Calculated properties

Crystal, Space group, System, Functional, Atomic volume [Å3/atom], expt.
cubic calcium titanium oxide, -, -, r2SCAN, 12, CaTiO3 (Pnma): volume = 11.18 Å³/atom (diffraction)
YNi2B2C, I4/mmm, -, PBE, 11, -
SnGe₃O₈, #47, (001)-plane biaxial strain: +1.5%, rigid-ion Morse (force field), 10, -
Zr₂Pb₃O₇, #139, -, PBEsol, 15, -
Al₃P₂As, #9, -, MACE-MPA-0+D3(BJ) (machine-learned potential), 21, -
Ge2C3, R3m, -, GFN1-xTB (tight binding), 11, -
beta-nickel monoaluminide, -, -, PBE, 12, volume = 11.96 Å³/atom (diffraction)
hcp elemental silver, -, (0001)-plane biaxial strain: -3.6%, PBE+D3(BJ), 16, unstrained Ag (P63/mmc): volume = 17.81 Å³/atom (diffraction)